Computed values

monoclinic SnSSe (#9) by PBE0 -> computed band gap 3.20 eV; vs lab value: SnSSe (alloy, P-3m1): band gap = 1.59 eV (nanostructure, diffuse reflectance)
triclinic H2TeO3 (#1) by HSE06@PBE -> computed band gap 4.80 eV
WMoS2Te2 (P3m1) by HSE06 hybrid DFT -> computed band gap 0.83 eV
wurtzite GaP (P63mc) by PBE0@PBE -> computed band gap 2.83 eV; vs lab value: GaP (wurtzite, P63mc): band gap = 2.13 eV (nanostructure, 4 K)
MoB2 (P63/mmc) by rVV10 -> computed band gap 0.00 eV; vs lab value: MoB2 (hexagonal, P6/mmm): band gap = 0 eV (metallic, no gap)
trigonal hafnium silicate (#164) by r2SCAN meta-GGA -> computed band gap 4.36 eV; vs lab value: HfSiO4 (amorphous): band gap = 6.0 eV
trigonal GaAlN2 (#156), (0001)-plane biaxial strain: -1% by HSE06@PBE -> computed band gap 4.14 eV
cubic TiPtSi (#216) by GW (G₀W₀@PBE) -> computed band gap 1.28 eV
hexagonal lanthanum oxide (#164) by HSE06 hybrid DFT -> computed band gap 5.32 eV; vs lab value: band gap = 5.4 eV (single crystal, optical absorption edge)
orthorhombic titanium orthosilicate (#65), +2% strain along [001], no Poisson relaxation by GGA-PBE -> computed band gap 1.04 eV
rock-salt calcium sulfide, +2% strain along [001], no Poisson relaxation by GW (G₀W₀@LDA) -> computed band gap 4.31 eV; vs lab value: unstrained CaS (Fm-3m): band gap = 4.4 eV
tetragonal zirconium disulfide (#137) by GW (G₀W₀@PBE) -> computed band gap 1.53 eV; vs lab value: ZrS2 (phase not stated): band gap = 1.7 eV (bulk)